First-principles data

Nb1 O6 Sc1 Sr2 in Amm2, #38, (010) biaxial strain, ε = +3%
functional: PBEsol
E$_{strained}$ − E$_{unstrained}$: 17.95 meV atom⁻¹
average in-plane stress (tensile positive): 6.967 GPa

GdNbO4 in I41/amd
functional: HSE06
largest local magnetic moment (spin contribution): 6.845 Bohr magnetons

Cs4CdMn3F12 in R-3m
functional: r²SCAN
net spin moment: 0.25 Bohr magnetons per atom

S2 Sb2 Sn1 Te2, ultrathin sheet, under an in-plane biaxial strain of +4%
functional: PBE
remark: doubtful
E$_{vac}$ − E$_{VBM}$: 5.29 eV

Li1 Sb1 Te2 in P$\bar{3}$m1, #164, uniaxially strained by -3% along [0001], zero transverse strain
functional: MACE-MPA-0 (machine-learned potential)
remark: without LO-TO splitting
highest phonon wavenumber at q = 0 (without LO–TO splitting): 232 cm⁻¹

Al1 In5 N6 in P31m, #157
functional: LDA
D$_{calc}$: 6.740 g/cc
mean nearest-neighbour (NN) spacing: 2.023 Å
cell parameter a: 5.932 Å
c lattice constant: 5.538 Å
mean Al-site bond distance (CN = 4): 1.898 Å

ScGaAl2N4 in Pm
functional: MACE-MPA-0 (machine-learned potential)
E$_f$: -1.23 eV per atom

ordered FeS$_{0.5}$Se$_{0.5}$ in P2$_1$/m, #11
functional: LDA
density of states within about 0.4 eV of the Fermi energy: 0.850 states/eV per atom
largest local magnetic moment (spin contribution): 2.336 Bohr magnetons

Cl6 Sn1 Tl2 in Fm$\bar{3}$m, #225, under 1 GPa pressure
functional: PBEsol
volume: 25.5 Å³ per atom
experiment: Cl6 Sn1 Tl2 (Fm-3m) at ambient pressure: volume = 27.53 Å³/atom (diffraction)

As1 Ga1 In2 Sb2 in C2, #5, 56% unlike-species pairs, C2 ordering
functional: vdW-DF-cx
density of states within about 0.4 eV of the Fermi energy: 0.523 states/eV per atom
energy difference ΔE with respect to the Imm2 ordered configuration: 4.726 meV atom⁻¹

ordered ZnS$_{0.2}$Te$_{0.8}$ in R3m, #160
functional: PET-OMat-S (machine-learned potential)
elastic stiffness constant C$_{44}$: 18.89 GPa
ν$_H$: 0.292
speed of sound (longitudinal, polycrystalline): 3.744 km s⁻¹
S-wave velocity of the polycrystalline material: 2.030 km s⁻¹
Θ$_D$ (elastic): 223.0 K

Al1 Ga5 N3 Sb3 in Pm, #6, (010) biaxial strain, ε = +2%
functional: revPBE
remark: doubtful
density of states within about 0.4 eV of the Fermi energy: 0.145 states/eV per atom

ordered In$_{0.5}$Ga$_{0.5}$S in P$\bar{6}$m2, #187
functional: PBE+D3
E$_f$: -0.69 eV per atom

Hf1 Nb1 O4 in I$\bar{4}$m2, #119
functional: r²SCAN
density of states within about 0.2 eV of the Fermi energy: 0.708 states/eV per atom

Hf3 Pt1 S3 Se5 in P3m1, #156
functional: PBE+D3(BJ)
D$_{calc}$: 7.516 g/cc
mean nearest-neighbour (NN) spacing: 2.567 Å
cell parameter a: 3.679 Å
c lattice constant: 23.03 Å
mean Pt-site bond distance (CN = 6): 2.507 Å

ordered WS$_{1.25}$Se$_{0.75}$ in Pm, #6, +3% biaxial strain in (001), no Poisson relaxation
functional: HSE06@PBE
calculated minimum direct band gap: 1.605 eV

spinel CuGa2O4 in Fd-3m
functional: SevenNet-l3i5 (machine-learned potential)
remark: not the ground state
volume: 10.7 Å³ per atom

Pb3 Sr1 in Pm$\bar{3}$m, #221, (111) biaxial strain, ε = +1%
functional: SCAN
remark: doubtful
mean carrier speed at the Fermi energy: 5.442 10⁵ m/s

Cu1 Th2 in I4/mcm, #140
functional: PBEsol
lowest zone-centre optic mode frequency (negative when imaginary): 35.70 cm⁻¹

In1 S2 Ta1 in P$\bar{6}$m2, #187
functional: r²SCAN
density of states within about 0.2 eV of the Fermi energy: 0.308 states/eV per atom
mean carrier speed at the Fermi energy: 5.308 10⁵ m/s

Co4B3 in C2/c
functional: PET-OMat-S (machine-learned potential)
volume: 8.3 Å³ per atom

C1 Fe2 Hf2 Ta2 in I$\bar{4}$m2, #119
functional: PBE
cell parameter a: 8.355 Å
c lattice constant: 11.94 Å

Ba2 O6 Pb1 Zr1 in P4/mmm, #123, (110) biaxial strain, ε = +0.5%
functional: vdW-DF-C09
E$_{strained}$ − E$_{unstrained}$: 0.743 meV atom⁻¹
average in-plane stress (tensile positive): 1.500 GPa

WHfCSi in R3m
functional: PBEsol
volume: 14.0 Å³ per atom